Simulation summary

HSE06 run on K4PdPtH4 [Cmmm] finished: theoretical E_gap = 1.57 eV
evGW0@r2SCAN run on monoclinic BaCaAg2AsP [C2/m] finished: theoretical E_gap = 0.29 eV
HSE06 run on Mg2Hg2S3Se [R3m], on the lattice of Mg2Cd2S3Se finished: theoretical E_gap = 1.14 eV
HSE06 run on SrIn2O4 [Pnma] finished: theoretical E_gap = 3.49 eV; vs expt.: optical gap 3.8 eV (from a Tauc plot, at an unstated temperature, by diffuse reflectance, on a powder)